DFT results

Ba2IrZnO6 (Fm-3m), Cl substituting for O, 1 in 18 by DFT (PBEsol) (remark: not the ground state; doubtful: the moment doesn't fit the electron count, so bands are partly filled on this k-mesh) -> electronic DOS in a window of about ±0.4 eV centered on the Fermi energy 0.386 states/eV per atom, spin polarisation near the Fermi level -9.92 %, cell spin magnetic moment 7.784 μB, largest single-site spin moment (m_max) 1.168 μB
GaY₈Ge₃Te₄ (R3̄m, #166), arsenic incorporated on the germanium sublattice, site fraction 1/6 by DFT (r2SCAN) -> electronic DOS in a window of about ±0.4 eV centered on the Fermi energy 0.338 states/eV per atom
Zr₃CN₂ (P6̄m2, #187), fluorine incorporated on the nitrogen sublattice (site 1 of 2), site fraction 1/12 by DFT (r2SCAN) (remark: doubtful: the average over energy may be far from the value at the Fermi level itself, and can even change the other way) -> electronic DOS in a window of about ±0.4 eV centered on the Fermi energy 0.257 states/eV per atom
AlCo₂Ta (Fm3̄m, #225) by DFT (PBEsol) -> electronic DOS in a window of about ±0.4 eV centered on the Fermi energy 0.553 states/eV per atom, largest single-site spin moment (m_max) 0.978 μB [experiment: ordered moment 0.75 μB (for Co)]
PdPt₄S₈ (R3̄m, #166), neutral palladium interstitial, 26-atom host supercell by DFT (PBEsol) -> electronic DOS in a window of about ±0.4 eV centered on the Fermi energy 0.349 states/eV per atom
Mg4Ag3Al (P4/mmm) by DFT (PBEsol) -> electronic DOS in a window of about ±0.4 eV centered on the Fermi energy 0.302 states/eV per atom
Ga₄YLaCa₂Ge₄ (C2/m, #12) by hybrid DFT (HSE06) -> electronic DOS in a window of about ±0.4 eV centered on the Fermi energy 0.290 states/eV per atom
BiYIr₄O₁₂ (C2/m, #12) by DFT (r2SCAN) -> electronic DOS in a window of about ±0.4 eV centered on the Fermi energy 0.479 states/eV per atom, spin polarisation near the Fermi level -41.42 %, largest single-site spin moment (m_max) 0.613 μB, energy of mixing ΔE_mix (reference states: Ir₂BiO₆ and Ir₂YO₆, both in space group P3̄1m) 2.102 meV per atom
Ta₅Si₃ (Fmmm, #69), tin incorporated on the silicon sublattice (site 1 of 3), site fraction 1/12 by hybrid DFT (HSE06) -> electronic DOS in a window of about ±0.4 eV centered on the Fermi energy 0.289 states/eV per atom
VMo₃Se₈ (Pmm2, #25), sulfur incorporated on the selenium sublattice (site 2 of 4), doped with 12.5% sulfur by r²SCAN+rVV10 -> electronic DOS in a window of about ±0.4 eV centered on the Fermi energy 0.328 states/eV per atom
MnSnSb2O8 (Cmmm), neutral Sn-on-Sb antisite, 24-atom cell by r²SCAN-L (remark: not the ground state) -> electronic DOS in a window of about ±0.4 eV centered on the Fermi energy 0.144 states/eV per atom, spin polarisation near the Fermi level 89.03 %, cell spin magnetic moment 8.891 μB, largest single-site spin moment (m_max) 4.239 μB
Ru₄YLa (F4̄3m, #216), cobalt incorporated on the ruthenium sublattice, site fraction 1/16 by HSE12s -> electronic DOS in a window of about ±0.4 eV centered on the Fermi energy 0.583 states/eV per atom, spin polarisation near the Fermi level -30.10 %, largest single-site spin moment (m_max) 2.165 μB
RuFeCr₂V₁₂ (I4/mmm, #139) by WC -> electronic DOS in a window of about ±0.4 eV centered on the Fermi energy 1.060 states/eV per atom, energy of mixing ΔE_mix (reference states: V₆CrRu and V₆CrFe, both in space group P4/mmm) 1.929 meV per atom
Y2Au4ZnGa3 (P-4m2), neutral Ga vacancy (5-fold site), 30-atom cell by r²SCAN+rVV10+SOC -> electronic DOS in a window of about ±0.4 eV centered on the Fermi energy 0.462 states/eV per atom
WTa₂Zr₂C₅ (C2/m, #12), neutral interstitial hydrogen atom, 30-atom host supercell by r²SCAN+rVV10+SOC -> electronic DOS in a window of about ±0.4 eV centered on the Fermi energy 0.251 states/eV per atom
CaY2Te3 (P-3m1), neutral Y interstitial, 24-atom cell by hybrid DFT (HSE06) -> electronic DOS in a window of about ±0.4 eV centered on the Fermi energy 0.416 states/eV per atom
AgPd₂Te₄ (Fd3̄m, #227), sodium incorporated on the silver sublattice, site fraction 1/8 by HSE12s -> electronic DOS in a window of about ±0.4 eV centered on the Fermi energy 0.479 states/eV per atom
Ti₂Sr₂Sb₂OF₂ (I4/mmm, #139), sulfur incorporated on the antimony sublattice, site fraction 1/8 by rev-vdW-DF2 -> electronic DOS in a window of about ±0.4 eV centered on the Fermi energy 0.353 states/eV per atom
rock-salt CrN (Fm-3m) by DFT (PBEsol) (remark: not the ground state) -> electronic DOS in a window of about ±0.4 eV centered on the Fermi energy 1.009 states/eV per atom, spin polarisation near the Fermi level 48.98 %, largest single-site spin moment (m_max) 1.781 μB [experiment: ordered moment 2.4 μB (for Cr, in the orthorhombic phase below the Néel point, by neutron diffraction)]
L12-ordered Pt₃Cr, bismuth incorporated on the chromium sublattice, site fraction 1/8 by hybrid DFT (HSE06) -> electronic DOS in a window of about ±0.4 eV centered on the Fermi energy 0.728 states/eV per atom, spin polarisation near the Fermi level 30.61 %, largest single-site spin moment (m_max) 3.592 μB
PtSeTe (P3̄m1, #164), neutral platinum monovacancy (next to 3 Se and 3 Te), 36-atom host supercell by rVV10 -> electronic DOS in a window of about ±0.4 eV centered on the Fermi energy 0.423 states/eV per atom
MnFe5 (P1) by DFT (PBEsol) -> electronic DOS in a window of about ±0.4 eV centered on the Fermi energy 1.203 states/eV per atom
cubic BiAuCa, silver incorporated on the calcium sublattice, site fraction 1/8 by optB88-vdW -> electronic DOS in a window of about ±0.4 eV centered on the Fermi energy 0.178 states/eV per atom
Zn₆AuMn (P4/mmm, #123), silver incorporated on the zinc sublattice (next to 4 Mn and 8 Zn), doped with 16.7% silver by MS-B86bl -> electronic DOS in a window of about ±0.4 eV centered on the Fermi energy 0.326 states/eV per atom, spin polarisation near the Fermi level -28.70 %, cell spin magnetic moment 3.726 μB, largest single-site spin moment (m_max) 3.751 μB